## SiC2 (P-3m1), (11-20) surface, 8.7 Å film
Tersoff (force field) results
specific surface energy: 1.51 J m-2

## Sn2BiSb3Te8 (Pm), 2D form, 1L nanosheet
LDA results
CBM depth below vacuum: 4.46 eV

## HfPdSi(001) surface (Pnma), 3.8 Å thick
PET-MAD-S 1.6 (machine-learned potential) results
specific surface energy: 2.32 J m-2

## Si3GeCSn (P1)
PET-OMat-S (machine-learned potential) results
volume per atom: 19.1 Å³/atom

## NiZnSn8 (C222)
PBE results
formation energy: -0.01 eV/atom

## ordered Sn0.5Ge0.5O2 (I41/a), In dopant on a Ge site, 25% In-doped
PBE results
average distance from the dopant site to its 4 nearest neighbors: 2.125 Å
volume change per atom: 3.199 %

## ordered Sn0.375Ge0.625 (P-43m)
LDA results
formation energy: 0.05 eV/atom

## 3C-gallium phosphide(110) surface, 9.6 Å thick
revPBE results
CBM depth below vacuum: 4.18 eV
measured: electron affinity 3.74 eV ((110) face, photoemission ionisation energy less the band gap)

## BaMg2Zn2Si3 (P-4m2), neutral Si-on-Mg antisite, 32-atom cell, from the pure elements
AM05 results
remark: doubtful: it includes the strain energy of another functional's geometry
ΔE_f: 0.55 eV

## BeZnO2(110) surface (I-42d), 4.5 Å thick
CHGNet 0.3.0 (machine-learned potential) results
specific surface energy: 0.83 J m-2

## Cu3AsSe4 (I-42m), Sn substituting for As, 1 in 4
PET-MAD-S 1.6 (machine-learned potential) results
substitution energy E_sub: -1.14 eV

## Ge3C (R3m)
PBE results
DOS within ~0.4 eV of E_F: 0.149 states/eV per atom

## Rb3Bi (P63/mmc), (0001) surface, 11.6 Å film
LDA results
remark: doubtful
vacuum work function: 2.43 eV

## CaF2 (Pmc21), (010) surface, 12.5 Å film
HSE06@PBE results
CBM depth below vacuum: 1.66 eV

## La3LuO6 (Cm), (010) surface, 3.8 Å film
r²SCAN results
specific surface energy: 0.91 J m-2

## Sc2InAlN4(010) surface (C2/m), 4.8 Å thick
PBE results
specific surface energy: 2.23 J m-2